Computed values

Compound; Symmetry; measured; Functional; Computed band gap [eV]
Al1 P1; P4_2/mnm; Al1 P1 (zincblende, F-43m): band gap 2.45 eV (298 K, indirect); GW (G0W0 from PBE); 2.55
Ba2 O6 Sn1 Zr1; Fm-3m; BaZr0.5Sn0.5O3 (alloy, Pm-3m): band gap 4.2 eV (UV-vis diffuse reflectance at room temperature); r2SCAN+SOC; 4.79